- NiCo2RuSi8 (P4/mmm, tetragonal), +1% (001) biaxial strain: DFT-PBEsol phonon-limited in-plane resistivity ρ_ab at 300 K 37.80 μΩ·cm, phonon-limited resistivity along the c axis at 300 K 43.69 μΩ·cm, λ_e-ph 1.028, mean free path of electrons at 300 K 3.377 nm
- GaIn2Te3 (P-3m1, trigonal), -2% (0001) biaxial strain: DFT-PBEsol phonon-limited in-plane resistivity ρ_ab at 300 K 19.78 μΩ·cm, phonon-limited resistivity along the c axis at 300 K 19.32 μΩ·cm, λ_e-ph 0.612, mean free path of electrons at 300 K 6.705 nm
- CaNiSi2 (R3m): DFT (r2SCAN) phonon-limited in-plane resistivity ρ_ab at 300 K 15.85 μΩ·cm, phonon-limited resistivity along the c axis at 300 K 42.82 μΩ·cm, λ_e-ph 0.274, mean free path of electrons at 300 K 11.13 nm
- WCu3 (P63/mmc), on the lattice of WIr3: DFT-PBEsol phonon-limited in-plane resistivity ρ_ab at 300 K 79.89 μΩ·cm, phonon-limited resistivity along the c axis at 300 K 62.29 μΩ·cm, λ_e-ph 0.426, mean free path of electrons at 300 K 2.799 nm
- Ba4SbP (P4/mmm), on the lattice of Ba4AsP: DFT-PBEsol phonon-limited in-plane resistivity ρ_ab at 300 K 79.03 μΩ·cm, phonon-limited resistivity along the c axis at 300 K 82.02 μΩ·cm, λ_e-ph 0.348, mean free path of electrons at 300 K 4.369 nm
- Rh2ZnSi (P4/mmm), on the lattice of Rh2ZnAl: DFT (r2SCAN) phonon-limited in-plane resistivity ρ_ab at 300 K 14.36 μΩ·cm, phonon-limited resistivity along the c axis at 300 K 18.96 μΩ·cm, λ_e-ph 0.384, mean free path of electrons at 300 K 15.17 nm
- Zn3RuLa2 (R-3m, rhombohedral): DFT (r2SCAN) phonon-limited in-plane resistivity ρ_ab at 300 K 77.37 μΩ·cm, phonon-limited resistivity along the c axis at 300 K 116.8 μΩ·cm, λ_e-ph 1.571, mean free path of electrons at 300 K 1.592 nm
- Al2PdPt3Y2 (P3m1, trigonal): DFT (r2SCAN) phonon-limited in-plane resistivity ρ_ab at 300 K 16.23 μΩ·cm, phonon-limited resistivity along the c axis at 300 K 29.54 μΩ·cm, λ_e-ph 0.353, mean free path of electrons at 300 K 8.260 nm
- NiNb2Si2 (P4/mbm, tetragonal): DFT (r2SCAN) phonon-limited in-plane resistivity ρ_ab at 300 K 46.30 μΩ·cm, phonon-limited resistivity along the c axis at 300 K 49.83 μΩ·cm, λ_e-ph 0.512, mean free path of electrons at 300 K 3.858 nm
- In3AgLa2 (P3m1, trigonal): DFT-PBEsol (remark: doubtful) phonon-limited in-plane resistivity ρ_ab at 300 K 34.23 μΩ·cm, phonon-limited resistivity along the c axis at 300 K 111.9 μΩ·cm, λ_e-ph 0.086, mean free path of electrons at 300 K 20.63 nm
- In2Y2Se (R-3m, rhombohedral): DFT (r2SCAN) phonon-limited in-plane resistivity ρ_ab at 300 K 42.35 μΩ·cm, phonon-limited resistivity along the c axis at 300 K 28.84 μΩ·cm, λ_e-ph 0.241, mean free path of electrons at 300 K 11.60 nm
- NiCu2Al3 (P-3m1): DFT (r2SCAN) phonon-limited in-plane resistivity ρ_ab at 300 K 6.083 μΩ·cm, phonon-limited resistivity along the c axis at 300 K 6.657 μΩ·cm, λ_e-ph 0.229, mean free path of electrons at 300 K 23.25 nm
- Ga2Ni4ZrLa (P-6m2, hexagonal): DFT (r2SCAN) phonon-limited in-plane resistivity ρ_ab at 300 K 29.82 μΩ·cm, phonon-limited resistivity along the c axis at 300 K 143.3 μΩ·cm, λ_e-ph 0.719, mean free path of electrons at 300 K 4.504 nm
- MgCa4Ba (P4/mmm, tetragonal): DFT-PBEsol phonon-limited in-plane resistivity ρ_ab at 300 K 39.43 μΩ·cm, phonon-limited resistivity along the c axis at 300 K 66.57 μΩ·cm, λ_e-ph 0.335, mean free path of electrons at 300 K 6.252 nm
- Si4C3Ge (P-43m, cubic), -3% (001) biaxial strain: DFT (r2SCAN) (remark: doubtful) phonon-limited in-plane resistivity ρ_ab at 300 K 35.00 μΩ·cm, phonon-limited resistivity along the c axis at 300 K 40.10 μΩ·cm, λ_e-ph 0.200, mean free path of electrons at 300 K 16.85 nm
- CoNb2 (I4/mcm, tetragonal): DFT (r2SCAN) phonon-limited in-plane resistivity ρ_ab at 300 K 46.64 μΩ·cm, phonon-limited resistivity along the c axis at 300 K 45.23 μΩ·cm, λ_e-ph 0.525, mean free path of electrons at 300 K 3.078 nm
- GaTi2N (R3m, rhombohedral), constrained to the Ti2AlN lattice: DFT (r2SCAN) phonon-limited in-plane resistivity ρ_ab at 300 K 19.97 μΩ·cm, phonon-limited resistivity along the c axis at 300 K 43.95 μΩ·cm, λ_e-ph 0.291, mean free path of electrons at 300 K 6.557 nm
- Al2AgNiRu (I4mm, tetragonal), +1.5% (001) biaxial strain: DFT (r2SCAN) phonon-limited in-plane resistivity ρ_ab at 300 K 10.22 μΩ·cm, phonon-limited resistivity along the c axis at 300 K 13.65 μΩ·cm, λ_e-ph 0.215, mean free path of electrons at 300 K 12.51 nm
- Si2CGe (P3m1, trigonal), +0.8% (0001) biaxial strain: DFT-PBEsol phonon-limited in-plane resistivity ρ_ab at 300 K 50.96 μΩ·cm, phonon-limited resistivity along the c axis at 300 K 129.5 μΩ·cm, λ_e-ph 0.737, mean free path of electrons at 300 K 4.062 nm
- LaTiAlGe2 (I-4m2): DFT-PBEsol (remark: doubtful) phonon-limited in-plane resistivity ρ_ab at 300 K 77.11 μΩ·cm, phonon-limited resistivity along the c axis at 300 K 63.25 μΩ·cm, λ_e-ph 0.251, mean free path of electrons at 300 K 5.337 nm
- MoP (P-6m2, hexagonal), +1.5% equibiaxial strain in (0001), other strain components zero: DFT-PBEsol phonon-limited in-plane resistivity ρ_ab at 300 K 12.65 μΩ·cm, phonon-limited resistivity along the c axis at 300 K 9.194 μΩ·cm, λ_e-ph 0.272, mean free path of electrons at 300 K 10.25 nm
- Zr2CO (R-3m, rhombohedral), at 4 GPa: DFT (r2SCAN) phonon-limited in-plane resistivity ρ_ab at 300 K 12.32 μΩ·cm, phonon-limited resistivity along the c axis at 300 K 39.46 μΩ·cm, λ_e-ph 0.468, mean free path of electrons at 300 K 7.805 nm
- AlRh3 (P63/mmc, hexagonal): DFT (r2SCAN) phonon-limited in-plane resistivity ρ_ab at 300 K 30.93 μΩ·cm, phonon-limited resistivity along the c axis at 300 K 29.48 μΩ·cm, λ_e-ph 0.385, mean free path of electrons at 300 K 4.976 nm
- AlTi3 (I4/mmm, tetragonal), constrained to the Ti3In lattice: DFT-PBEsol phonon-limited in-plane resistivity ρ_ab at 300 K 45.04 μΩ·cm, phonon-limited resistivity along the c axis at 300 K 132.8 μΩ·cm, λ_e-ph 0.453, mean free path of electrons at 300 K 2.595 nm [lab value: unstrained AlTi3 (P63/mmc): resistivity 118 μΩ cm (295 K), resistivity 210 μΩ cm]